Calculated properties

| compound | space group | system | method | remark | result | observed |
|---|---|---|---|---|---|---|
| CH3N3O2S | No. 2 | uniaxially strained by +3% along [001] | rVV10 | doubtful | average electron effective mass 5.03 m_0 | - |
| SiN2 | Pa-3 | +1.2% biaxial strain in the (001) plane | DD-PBE0 | - | computed Eg^dir 7.391 eV | - |
| rhombohedral CuScO2 | - | +4.5% isotropic strain within the (0001) plane | TPSS | doubtful | harmonic average of the effective mass of holes over crystal directions 1.041 m_0 | - |
| Xe | No. 194 | at a pressure of 2 GPa | HSE06+D3 | - | computed Eg^dir 7.530 eV | Xe (Fm-3m) at ambient pressure: optical gap = 8.36 eV (n=1 exciton in VUV absorption) |
| In7P4As3 | No. 160 | - | PBEsol | - | atomic volume 27 Å3/atom | - |
| M-type LuTaO4 | C2/c | -1% biaxial strain in the (001) plane | PBEsol | - | atomic volume 12 Å3/atom | unstrained LuTaO4 (P2/c): volume = 11.92 Å³/atom (diffraction) |
| Hf3Ir2PdZnIn2 | Amm2 | - | r2SCAN | - | formation enthalpy -0.7 eV per atom | - |
| ordered Mg2SnS1.5Se1.5 | No. 8 | - | MACE-MPA-0 (machine-learned potential) | - | B0 50 GPa | - |
| AlNi6Mn5 | No. 71 | - | PBEsol+DMFT | - | largest persistent d-electron local moment in the paramagnet 3.542 μ_B; instantaneous d-shell moment (maximum over sites) 3.694 μ_B | - |
| C12H14N4O6Cd | No. 2 | - | GW (G₀W₀@HSE06) | - | computed Eg^dir 5.833 eV | - |
| Al2AgAsSe2 | No. 119 | - | PBEsol | - | wavenumber of the lowest-lying optical phonon at the Brillouin zone centre (negative if imaginary) 38.55 cm⁻¹ | - |
| TiPb2SiO6 | No. 123 | - | r2SCAN | - | atomic volume 11 Å3/atom | - |